## cubic SrTiO3 in No. 221, In-on-Ti substitution (In_{Ti}), doped with 25% indium
B3LYP results
calculated largest E_g near the Fermi energy: 3.679 eV
calculated energy separation between the highest filled and lowest empty states: 0.000 eV
highest spin magnetic moment among all atomic sites: 0.097 Bohr magnetons
experimental value: undoped SrTiO3 (Pm-3m): band gap 3.2 eV (powder, photoelectrochemical photocurrent spectrum)